Within the learned potential PET-MAD, at its own relaxed structure and not DFT's, LaO2 (space group C2/m) is found to have a volume in a learned potential, at its own relaxed structure of 16.89 Å³ per atom, a formation energy in a learned potential, at its own relaxed structures of -2.697 eV per atom and an energy above rivals in a learned potential, at its own relaxed structures of 467 meV per atom.
Within the learned potential PET-OMATPES, at its own relaxed structure and not DFT's, Ta₂V (space group Cmmm, no. 65) is found to have a volume in a learned potential, at its own relaxed structure of 16.79 Å³ per atom, a formation energy in a learned potential, at its own relaxed structures of 0.017 eV per atom and an energy above rivals in a learned potential, at its own relaxed structures of 78 meV per atom.
Within the learned potential PET-MAD, at its own relaxed structure and not DFT's, Hf₃N₄ (space group Pnma, no. 62) is found to have a volume in a learned potential, at its own relaxed structure of 12.98 Å³ per atom, a formation energy in a learned potential, at its own relaxed structures of -1.670 eV per atom and an energy above rivals in a learned potential, at its own relaxed structures of 228 meV per atom. As measured, Hf3N4 (I-43d) has a volume of 10.75 Å³/atom (diffraction).
Within the learned potential PET-MAD, at its own relaxed structure and not DFT's, Pt₅Se₄ (space group P2₁/c, no. 14) is found to have a volume in a learned potential, at its own relaxed structure of 18.84 Å³ per atom, a formation energy in a learned potential, at its own relaxed structures of -0.373 eV per atom and an energy above rivals in a learned potential, at its own relaxed structures of -43 meV per atom. When Pt5Se4 (P21/c) is measured, the volume is 18.35 Å³/atom (diffraction) and the formation enthalpy is -58 kcal/mol (298 K).
TiTaGe (space group Pnma, no. 62) was studied in the learned potential PET-MAD, at its own relaxed structure and not DFT's, where its volume in a learned potential, at its own relaxed structure equals 16.77 Å³ per atom, its formation energy in a learned potential, at its own relaxed structures equals -0.536 eV per atom and its energy above rivals in a learned potential, at its own relaxed structures equals 31 meV per atom.
Within the learned potential PET-MAD, at its own relaxed structure and not DFT's, TaNbGe2As6 (space group C2) is found to have a volume in a learned potential, at its own relaxed structure of 21.05 Å³ per atom, a formation energy in a learned potential, at its own relaxed structures of -0.124 eV per atom and an energy above rivals in a learned potential, at its own relaxed structures of 236 meV per atom.
Ca2C3 (space group C2/m) was studied in the learned potential PET-MAD, at its own relaxed structure and not DFT's, where its volume in a learned potential, at its own relaxed structure equals 14.60 Å³ per atom, its formation energy in a learned potential, at its own relaxed structures equals -0.277 eV per atom and its energy above rivals in a learned potential, at its own relaxed structures equals -136 meV per atom.
BiGa2O5 (space group Pc) was studied in the learned potential PET-MAD, at its own relaxed structure and not DFT's, where its volume in a learned potential, at its own relaxed structure equals 14.61 Å³ per atom, its formation energy in a learned potential, at its own relaxed structures equals -1.575 eV per atom and its energy above rivals in a learned potential, at its own relaxed structures equals 154 meV per atom.
P₆N₆Te (space group P2₁/c, no. 14) was studied in the learned potential PET-MAD, at its own relaxed structure and not DFT's, where its volume in a learned potential, at its own relaxed structure equals 14.76 Å³ per atom, its formation energy in a learned potential, at its own relaxed structures equals -0.123 eV per atom and its energy above rivals in a learned potential, at its own relaxed structures equals 177 meV per atom.
Within the learned potential PET-MAD, at its own relaxed structure and not DFT's, ZrRu₂O₆ (space group C2/m, no. 12) is found to have a volume in a learned potential, at its own relaxed structure of 11.80 Å³ per atom, a formation energy in a learned potential, at its own relaxed structures of -1.770 eV per atom and an energy above rivals in a learned potential, at its own relaxed structures of 270 meV per atom.
Within the learned potential PET-OMATPES, at its own relaxed structure and not DFT's, Ni3HfO5 (space group Cmcm) is found to have a volume in a learned potential, at its own relaxed structure of 9.68 Å³ per atom, a formation energy in a learned potential, at its own relaxed structures of -1.949 eV per atom and an energy above rivals in a learned potential, at its own relaxed structures of 64 meV per atom.
Within the learned potential PET-OMATPES, at its own relaxed structure and not DFT's, CrVO₄ (space group Cmm2, no. 35) is found to have a volume in a learned potential, at its own relaxed structure of 9.84 Å³ per atom, a formation energy in a learned potential, at its own relaxed structures of -2.458 eV per atom and an energy above rivals in a learned potential, at its own relaxed structures of 12 meV per atom. In experiments on CrVO4 (Cmcm), the volume is 11.38 Å³/atom (diffraction).
Within the learned potential PET-MAD, at its own relaxed structure and not DFT's, Ba₂BeO₃ (space group C2/m, no. 12) is found to have a volume in a learned potential, at its own relaxed structure of 15.52 Å³ per atom, a formation energy in a learned potential, at its own relaxed structures of -2.862 eV per atom and an energy above rivals in a learned potential, at its own relaxed structures of 46 meV per atom.
Within the learned potential PET-MAD, at its own relaxed structure and not DFT's, Zr₂MoN₄ (space group C2/m, no. 12) is found to have a volume in a learned potential, at its own relaxed structure of 12.23 Å³ per atom, a formation energy in a learned potential, at its own relaxed structures of -1.343 eV per atom and an energy above rivals in a learned potential, at its own relaxed structures of 50 meV per atom.
Within the learned potential PET-MAD, at its own relaxed structure and not DFT's, W2N3 (space group Cm) is found to have a volume in a learned potential, at its own relaxed structure of 10.94 Å³ per atom, a formation energy in a learned potential, at its own relaxed structures of -0.489 eV per atom and an energy above rivals in a learned potential, at its own relaxed structures of -44 meV per atom.
Within the learned potential PET-OMATPES, at its own relaxed structure and not DFT's, V₄MnIr (space group P3m1, no. 156) is found to have a volume in a learned potential, at its own relaxed structure of 12.75 Å³ per atom, a formation energy in a learned potential, at its own relaxed structures of -0.368 eV per atom and an energy above rivals in a learned potential, at its own relaxed structures of 80 meV per atom.